Simulation summary

Within DFT-PBEsol, a film with its surfaces parallel to the (0001) planes of aluminum oxide (thickness of about 9 Å, with substitution of the outermost Al by Sc) is found to have a nearest-neighbor distance averaged over all atoms of 1.847 Å, a thickness between the outermost atoms of 7.778 Å and a nearest-neighbour separation between a substitutional atom and the host film of 1.884 Å.

the (111) NiW₃ surface (Pm3̄m) (4.5-Å-thick slab) was studied in DFT-PBEsol, where its nearest-neighbor distance averaged over all atoms equals 2.586 Å, its distance between the top and bottom atomic planes of the slab equals 2.183 Å and its shortest interatomic distance equals 2.575 Å.

A sheet of 4H-PbI2 (P63mc) (3 layers) was studied in RPBE+D3, where its ionisation energy equals 6.1 eV.

Within DFT-PBEsol, Au₃Ga₂Ba (P3̄m1) is found to have a calculated band gap of 0.0 eV.

Hf substituting for Ti (site 2 of 2) in Ti2IrPtSi4 (Pm) (1 in 8) was studied in PET-MAD-S 1.6 (machine-learned potential), where its substitutional energy equals 0.3 eV.

Within DFT-PBE, a neutral N vacancy (site 3 of 6) in Ga2AlN3 (Cm) (36-atom cell) (remark: doubtful: the moment doesn't fit the electron count, so bands are partly filled on this k-mesh) is found to have a total magnetic moment per cell of 0.548 μB and a max. atomic spin moment m_s of 0.017 μB.

Within r²SCAN+rVV10, HfSn2S5Se (P3m1) is found to have a calculated max. energy gap near E_F of 1.039 eV and a calculated energy gap between occupied and unoccupied states of 1.039 eV.

the (001) α-chromium surface (4.2-Å-thick slab) was studied in DFT-r2SCAN (remark: doubtful), where its work function φ equals 3.8 eV. Experimentally, Cr (Im-3m) has a work function of 4.5 eV.

Ga₄In₂N₃As₃ (Cm) was studied in r²SCAN+D3(BJ) (remark: doubtful: it includes the strain energy of another functional's geometry), where its heat of formation equals -0.1 eV atom⁻¹.

Within DFT-PBE, the (010) surface of KSb (P21/c) (17.7 Å film) is found to have a nearest-neighbor distance averaged over all atoms of 3.214 Å, a distance between the top and bottom atomic planes of the slab of 16.37 Å and a shortest interatomic distance of 2.771 Å.

2H-tin disulfide (P3̄m1) was studied in PBE+D3(BJ), where its calculated band gap equals 1.2 eV. As measured, it has a band gap of 2.2 eV (n-type).

the (110) ZnLi surface (Pm3̄m) (6.4-Å-thick slab) was studied in PBE+D3(BJ), where its electronic density of states near the Fermi level (within about 0.2 eV) equals 0.338 states/eV per atom.